Calculated properties

Within r2SCAN, Lu2RuAl (P4/mmm) is found to have a magnetic moment per atom of 0.00 μB per atom.

Within r2SCAN, K3LaAs2 (Ibam) is found to have a magnetic moment per atom of 0.00 μB per atom.

Within r2SCAN, Pt2SbTe3 (C2/m) is found to have a magnetic moment per atom of 0.00 μB per atom.

Ca2ScAlO5 (Ima2) was studied in r2SCAN, where its magnetic moment per atom equals 0.00 μB per atom.

CoFe3N4 (P-43m) was studied in r2SCAN, where its magnetic moment per atom equals 0.15 μB per atom.

Ca4CuHf3O12 (P-1) was studied in r2SCAN (remark: the magnetic order is undecided), where its magnetic moment per atom equals 0.05 μB per atom.

Within r2SCAN+rVV10, Sc2Si9C9O4 (P3m1) is found to have a magnetic moment per atom of 0.00 μB per atom.

Within r2SCAN, Fe3Co2Si5 (P212121) is found to have a magnetic moment per atom of 0.33 μB per atom. In experiments on Co0.4Fe0.6Si (alloy, P213), the saturation moment per atom is 0.105 μB.

Within r2SCAN, CaCdFeAlO5 (P212121) is found to have a magnetic moment per atom of 0.00 μB per atom.

Cs3Co2NbN4 (P-1) was studied in r2SCAN, where its magnetic moment per atom equals 0.00 μB per atom.

Within r2SCAN, LiAuGa2O4 (P-3m1) is found to have a magnetic moment per atom of 0.00 μB per atom.

Within r2SCAN, TiVC2 (I41/amd) is found to have a magnetic moment per atom of 0.00 μB per atom.

TaCoZn2 (F-43m) was studied in r2SCAN, where its magnetic moment per atom equals 0.00 μB per atom.

Within r2SCAN, Ti9Si2C8 (P-3m1) is found to have a magnetic moment per atom of 0.00 μB per atom.

Within r2SCAN, CaCoPt5Sb (P4/mmm) is found to have a magnetic moment per atom of 0.00 μB per atom.

BeInGeN3 (Cc) was studied in r2SCAN, where its magnetic moment per atom equals 0.00 μB per atom.

Within r2SCANh, Rb31SrLaTi7O32 (P1) is found to have a magnetic moment per atom of 0.00 μB per atom.

Within r2SCAN, Cu5Hg2BeGe2Te10 (C2) is found to have a magnetic moment per atom of 0.00 μB per atom.

Within r2SCAN, Li59RhNb12O60 (P2/m) is found to have a magnetic moment per atom of 0.00 μB per atom.

Within r2SCAN, RuPdSi2 (P21) is found to have a magnetic moment per atom of 0.00 μB per atom.

Within r2SCAN+rVV10, Li2BeC6H3 (P-3c1) is found to have a magnetic moment per atom of 0.00 μB per atom.

Within r2SCAN, Sr2LaPt2 (R-3) is found to have a magnetic moment per atom of 0.00 μB per atom.

Cu2CoGe (Pmmn) was studied in r2SCAN, where its magnetic moment per atom equals 0.00 μB per atom.

Within r2SCAN+rVV10, TlYW2O8 (C2/c) is found to have a magnetic moment per atom of 0.00 μB per atom.